SevenNet-0 (machine-learned potential) predicts that NbSi5C4Ge2 (#156) has a volume of 14 Å^3/atom. r2SCAN+rVV10 gives SnPb5O8 (#2) a theoretical density of 8.604 g/cm^3, a ⟨d_NN⟩ of 2.127 Å, a unit-cell edge length a of 5.165 Å, a unit cell dimension b of 5.800 Å, a unit-cell edge length c of 8.340 Å and a mean Sn–neighbor distance (3 nearest neighbors) of 2.059 Å. In the lab, unstrained NbN (Fm-3m) shows a band gap of 0 eV (a metal, no gap). optB88-vdW gives WC-type niobium mononitride (+2.4% shear strain between [11-20] and [0001]) a calculated electronic band gap of 0.0 eV. HSE06 hybrid DFT gives La4Sc (R-3m) a volume of 36 Å^3/atom. HSE12 predicts that TiZrTaSe6 (P3m1) (+1.5% biaxial strain in the (0001) plane, other dimensions held) has a calculated electronic band gap of 0.0 eV. r2SCAN meta-GGA predicts that Ca2Co2Ge2C (#12) has a theoretical density of 5.124 g/cm^3, a ⟨d_NN⟩ of 2.164 Å, a unit-cell edge length a of 10.70 Å, a unit cell dimension b of 4.000 Å, a unit-cell edge length c of 6.961 Å and a β (conventional cell) of 129.4 °. evGW0@r2SCAN gives B8P3As4Sb (#6) a calculated electronic band gap of 1.4 eV. rev-vdW-DF2 predicts that SrGe2Te3 (#164) has a formation enthalpy of -0.6 eV/atom. r2SCAN meta-GGA gives ZrPtSi (#62) a Hill shear modulus of 109.1 GPa, an isotropic Young's modulus in the Voigt–Reuss–Hill (VRH) scheme of 276.3 GPa, a ν_VRH of 0.266, a polycrystalline P-wave velocity of 5.671 km s⁻¹, a shear sound speed (polycrystalline) of 3.203 km s⁻¹ and a Θ_D (elastic) of 417.8 K. HSE06 hybrid DFT gives Zr3CN2 (#189) a density of states N(E) averaged over approximately E_F ± 0.2 eV of 0.326 states/eV per atom. PET-MAD-S 1.6 (machine-learned potential) gives Zn4STe3 (Pmm2) a formation enthalpy of -0.7 eV/atom. r2SCAN meta-GGA gives Pb5SnTe6 (#12) (+1.5% biaxial strain in the (100) plane) (remark: without LO-TO splitting) a highest-frequency Γ mode without LO–TO splitting of 105 1/cm.